Experimentally, WB4 (hexagonal hP10, P63/mmc) has a bulk modulus of 262.5 GPa (single crystal, 295 K, single-crystal X-ray diffraction under pressure to 54 GPa). orthorhombic WB₄ (tungsten boride) in #71 was studied in r²SCAN, where its B0 equals 300 GPa.
triclinic NiSb₃O₆ in #1 was studied in r²SCAN+U+rVV10, where its ρ_calc equals 5.54 g/cm3 and its energy relative to competing phases equals 140 meV atom⁻¹.
Within r²SCAN, orthorhombic Zr₅O₃ (zirconium oxide) in #36 is found to have a ρ_calc of 6.90 g/cm3, an energy relative to competing phases of 16 meV atom⁻¹, an E_coh of 6.82 eV per atom and a DOS(EF) of 0.28 per eV per atom.
tetragonal YAuF₆ (yttrium gold fluoride) in #130 was studied in r²SCAN, where its atomic volume equals 14 Å³ per atom.
Within derived from G₀W₀@HSE06, Na2ZnH2O in Cmc21 is found to have a band gap increase from HSE06 to G0W0 of 1.46 eV.
orthorhombic ordered LaMn₂Ge₀.₅Si₀.₅C in #38 was studied in r²SCAN, where its B0 equals 87 GPa.
Within r²SCAN, FeNi2Au in Cmcm is found to have an atomic volume of 13 Å³ per atom.
Within r²SCAN, hexagonal TiSi₂N₄ in #186 is found to have an atomic volume of 11 Å³ per atom.
orthorhombic GeAs₂ in #55 was studied in a learned potential, on a structure that the potential relaxed and DFT didn't, where its V_MLIP (MLIP-relaxed geometry, not DFT-relaxed) equals 23.30 Å³ per atom, its ΔEf with both energy and relaxation from an ML potential instead of DFT equals -0.052 eV per atom and its ΔE_MLIP vs. competing phases (MLIP-relaxed, not DFT-relaxed) equals -18 meV atom⁻¹.
tetragonal intermetallic LaCr₃Sn in #129 was studied in r²SCAN, where its net magnetization equals 0.6 μ_B/atom.
Measurements on NbO2 (I41/a) find a band gap of 0.88 eV. Within r²SCANh, NbO2 in P42/n is found to have a theoretical band-gap energy of 1.6 eV.
Within r²SCAN+rVV10, tetragonal CaCrSb (calcium chromium antimonide) in #129 is found to have a B0 of 55 GPa.
tetragonal intermetallic CaMn₂Au₄ in #139 was studied in r²SCAN, where its B0 equals 99 GPa.
quartz-type BPO4 in P3121 was studied in G₀W₀@r²SCAN, where its theoretical difference between the direct and fundamental G0W0 band gaps without excitonic effects equals 0.15 eV.
Zn2Sb2O5 in Pbam (no spin) was studied in r²SCAN+U+rVV10, where its atomic volume equals 14 Å³ per atom.
triclinic MgTi₁₄O₂₅ (magnesium titanium oxide) in #1 was studied in r²SCAN+U, where its altermagnetic (AM) stabilisation energy ΔE = min(E_non-AM) − min(EAM) equals -0.5 meV per magnetic atom.